Within HSE06@PBE, the MgLiP(101̄0) surface (P6̄2m) (thickness t = 11.3 Å) is found to have an IP of 4.24 eV. the zincblende aluminum arsenide(110) surface (thickness t = 22.3 Å) was studied in RPBE, where its IP equals 5.11 eV. In the lab, AlAs (F-43m) shows an ionisation energy of 6 eV. the half-Heusler titanium cobalt antimonide(110) surface (thickness t = 8.3 Å) was studied in r2SCAN meta-GGA, where its IP equals 4.42 eV. A nanosheet of germanium disulfide (P4₂/nmc) (1-layer slab) was studied in DFT-LDA, where its IP equals 5.75 eV. A nanosheet of WSSe (Imm2) (2 monolayers) was studied in r²SCAN+rVV10, where its IP equals 5.26 eV. the Mg₃ZnO₄(112̄0) surface (P3m1) (thickness t = 6.4 Å) was studied in PBE0@PBE, where its IP equals 7.26 eV. the lithium oxide(110) surface (Fm3̄m) (thickness t = 11.5 Å) was studied in PW91, where its IP equals 4.88 eV. Within r2SCAN meta-GGA, the zincblende indium phosphide(110) surface (thickness t = 12.6 Å) is found to have an IP of 5.43 eV. Experimentally, the (110) surface of InP (F-43m) has an ionisation energy of 5.85 eV ((110) face, photoemission).